DFT results

trigonal TlAgSe2 [P-31m, no. 162]; B3LYP; calculated band gap: 0.00 eV; vs observed: TlAgSe2 (phase not stated): band gap = 0.72 eV
orthorhombic CsBi3Se5 [Pnma, no. 62]; RPBE; calculated band gap: 1.03 eV
monoclinic RbBa2P5O15 [Pc, no. 7]; r2SCANh; calculated band gap: 6.92 eV
CaC2-type BaO2; HSE06; calculated band gap: 3.72 eV
demicheleite-(I) (BiSI) [Pnma, no. 62], on the r2SCAN+rVV10 structure; r2SCAN0; calculated band gap: 3.32 eV; vs observed: optical gap = 1.64 eV (optical absorption)
Ba2ZrS4 [I4/mmm], on the r2SCAN+rVV10 structure; HSE06; calculated band gap: 1.35 eV
γ-CsPbI3 [Pnma, no. 62], on the r2SCAN+rVV10 structure; PBEsol-1/2; calculated band gap: 3.02 eV
monoclinic ZrCl4 [P2/c, no. 13]; PBE; calculated band gap: 3.73 eV
diamond (C), on the r2SCAN structure; TASK; calculated band gap: 4.30 eV; vs observed: band gap = 5.33 eV (diamond)
monoclinic WO3 [P2_1/c, no. 14]; HSEsol; calculated band gap: 2.72 eV; vs observed: band gap = 2.7 eV
half-Heusler HoNiSb, on the r2SCAN structure; HISS (remark: 4f levels left out); calculated band gap: 0.43 eV; vs observed: band gap = 0.15 eV (thermal activation gap)
orthorhombic Ba3Dy2P4S16 [Pbcn, no. 60], on the r2SCAN structure; CAM-B3LYP (remark: 4f levels left out); calculated band gap: 6.32 eV